DFT results

SCAN gives Pd3Ni3GeSi2 (P-6, No. 174) an average DOS within approximately ±0.2 eV of the Fermi level of 0.255 states/eV per atom.
PBE gives orthorhombic LaScO3 (Pnma) (-1% biaxial strain in the (001) plane) a computed lowest direct bandgap of 3.937 eV. In the lab, unstrained LaScO3 (Pnma) shows a band gap of 6.0 eV (onset of optical conductivity).
MACE-MPA-0 (machine-learned potential) predicts that Ni3Co4 (I4/mmm, No. 139) has a bulk elastic modulus of 215 GPa.
vdW-DF-cx gives AuAgHg2 (Pmm2) (-2.25% biaxial strain in the (001) plane) (remark: doubtful: it includes the strain energy of another functional's geometry) an E_strain of 8.781 meV/atom.
PBE predicts that ordered Sr0.5Ba0.5F2 (P4/mmm, No. 123) has a density ρ of 4.453 g/cm³, an average nearest-neighbour interatomic distance of 2.598 Å, a cell parameter a of 4.284 Å, a lattice parameter c of 6.115 Å and a Ba-site bond length averaged over the 8 nearest neighbours of 2.684 Å.
LDA gives KBaZrNbO6 (F-43m, No. 216) (+0.8% biaxial strain parallel to (001)) a me* of 0.46 mₑ.
revTPSS gives Sr2ZrSnO6 (Pmm2, No. 25) (remark: doubtful: it includes the strain energy of another functional's geometry) an enthalpy of formation of -2.82 eV per atom.
PBEsol predicts that wurtzite CdS (P63mc) (+2% uniaxial strain along [11-20]) has a volume per atom of 24.9 A^3/atom. Measurements on unstrained CdS (P63mc) find a volume of 25.12 Å³/atom (diffraction).
PBE gives BYNO (Fm-3m, No. 225) (remark: without LO-TO splitting) a maximum zone-center phonon frequency (no LO-TO splitting) of 770 cm-1. In experiments on it, the highest zone-centre phonon is 806 cm⁻¹ (powder, Raman).
revPBE+D3(BJ) gives InAl2As3 (P3m1) (-2% biaxial strain in the (0001) plane) an E_strain of 9.392 meV/atom and a direction-averaged in-plane stress σip (positive for tension) of -3.102 GPa.
PBE predicts that Ag3In3Bi2 (Pmm2, No. 25) (P = 4 GPa) has a volume per atom of 23.5 A^3/atom.
LDA predicts that ordered Sn0.5Ge0.5 (R-3m, No. 166) has a volume per atom of 28.2 A^3/atom.